Computed values

Compound	Space group	Theory	Calculated least direct gap [eV]	experiment
Fr₃AlCl₆	Pbcm	r2SCAN+rVV10	5.09	-
Li₂O₂·2H₂O	Immm	HSE06 hybrid DFT	5.18	-
ZrNCl	P4/nmm	HSE06 hybrid DFT	3.50	ZrNCl (R-3m): smallest direct gap 3.4 eV (at an unstated temperature, by optical absorption)
BaCdCl₄	I4₁/a	HSE06 hybrid DFT	5.51	-